Computed values

Within DFT-r2SCAN, Co4PdNi [Amm2] is found to have a length of lattice vector a of 4.055 Å, a unit-cell parameter b of 2.570 Å, a unit cell dimension c of 13.19 Å, a theoretical density of 9.684 g/cm3 and a mean nearest-neighbour distance of 2.461 Å. Within B1WC, Cd3ZnS4 [R-3m] (at 12 GPa) is found to have a strong-absorption edge at α = 10 × 10⁴ cm⁻¹ of 3.822 eV, a reflectivity at 589 nm of 23.73 %, a n at 589 nm of 2.899, an Im(ñ) at 589 nm of 0.008, a n at 193 nm of 2.007 and an Im(ñ) at 193 nm of 2.590. MnAl [P4/mmm] was studied in DFT-r2SCAN, where its average volume per atom equals 13.4 Å^3/atom. V4ZnC2As [P-6m2] was studied in HSE12s, where its density of states within about 0.2 eV of the Fermi energy equals 0.399 states/eV per atom. Within optPBE-vdW, hafnium diselenide [Pnma] is found to have a Debye temperature (elastic) of 199.3 K. Ta4Ru2NiAl9 [P4mm] (-3% biaxial strain in the (001) plane) was studied in r²SCAN+SOC, where its density of states within about 0.4 eV of the Fermi energy equals 0.586 states/eV per atom, its elastic strain energy equals 17.09 meV atom⁻¹ and its average in-plane stress (tensile positive) equals -6.331 GPa. Within optB88-vdW, SnSeTe [I212121] (remark: doubtful: it relaxed to a cell whose proportions differ from the given one's by over 8%) is found to have a computed electronic band gap of 0.21 eV. ZrS2 [P63mc] (-0.5% biaxial strain in the (0001) plane) was studied in HSE06+D3, where its length of lattice vector a equals 3.644 Å, its unit cell dimension c equals 12.16 Å, its theoretical density equals 3.689 g/cm3, its mean nearest-neighbour distance equals 2.552 Å, its distance from zirconium to the closest atom in its first coordination shell equals 2.552 Å and its longest Zr bond length in the first coordination shell equals 2.553 Å. As measured, unstrained ZrS2 (hexagonal, P-3m1) has a density of 3.87 g/cm³. CaRhO6Br [P312] (+2.4% biaxial strain in the (0001) plane, other dimensions held) was studied in B1WC, where its computed minimum direct band gap equals 2.461 eV. Within r²SCAN-L, delafossite ScCuO2 [R-3m] (+4.5% biaxial strain in the (0001) plane) is found to have an average volume per atom of 13.7 Å^3/atom. As measured, unstrained ScCuO2 (R-3m) has a volume of 12.75 Å³/atom (diffraction). MAX-phase Ti2GaN (+1.6% uniaxial strain along [1-100], other dimensions held) was studied in r²SCAN+SOC, where its computed electronic band gap equals 0.00 eV. Within DFT-PBEsol, Bi2TeO6 [Cmce] (+1% uniaxial strain along [010]) is found to have an elastic strain energy of 0.325 meV atom⁻¹ and a uniaxial stress (tension positive) of 1.086 GPa.